Calculated properties

antifluorite Rb2S / PBE / volume: 40 Å³ per atom [experimental value: volume 37.31 Å³/atom (diffraction)]
WMo3S6Se2 (Cm), at 6 GPa / r²SCAN+rVV10 / hole mass (harmonic mean over directions): 0.612 m_e